Calculated properties

Calculations on double perovskite Ba₂ZnWO₆ with r2SCAN+rVV10 yield an E_f of -2.78 eV per atom.
With DFT-r2SCAN, we obtain for Ca1 La1 Ni17 in R3m, rhombohedral an E_f of -0.08 eV per atom.
With r2SCAN0, we obtain for Ba16YZr7O32 in P4/mmm an E_f of -3.35 eV per atom.
With DFT-r2SCAN, we obtain for Mo1 N36 W17 Zn18 in P-6m2, hexagonal an E_f of -0.41 eV per atom.
Calculations on R-Nb₂O₅ in C2/m, monoclinic with DFT-HSE06 yield an E_f of -2.75 eV per atom. As measured, Nb2O5 (phase not stated) has a formation enthalpy of -1940 kJ/mol (298 K).
Calculations on Al1 F5 Rb2 in Pnma, orthorhombic with DFT-r2SCAN yield an E_f of -3.51 eV per atom.
With DFT-HSE06, we obtain for In4 Te3 in Pnnm, orthorhombic an E_f of -0.37 eV per atom. Experiment gives In4 Te3 (Pnnm) a formation enthalpy of -235.5 kJ/mol (powder, 298.15 K, bomb calorimetry of the reaction with Te to InTe).
Calculations on Co5 U1 in R-3m, rhombohedral with DFT-r2SCAN yield an E_f of -0.02 eV per atom.
Calculations on Ho6CoSb2 in P-62m with DFT-r2SCAN yield an E_f of -0.68 eV per atom.
With r2SCAN+rVV10, we obtain for Pd2Cu2H in P4/mmm an E_f of -0.09 eV per atom.
Calculations on Ag1 In3 P2 Te2 in Cm, monoclinic with DFT-r2SCAN yield an E_f of -0.33 eV per atom.
With r2SCAN+rVV10, we obtain for Nd2NCl2 in P-3m1 an E_f of -2.21 eV per atom.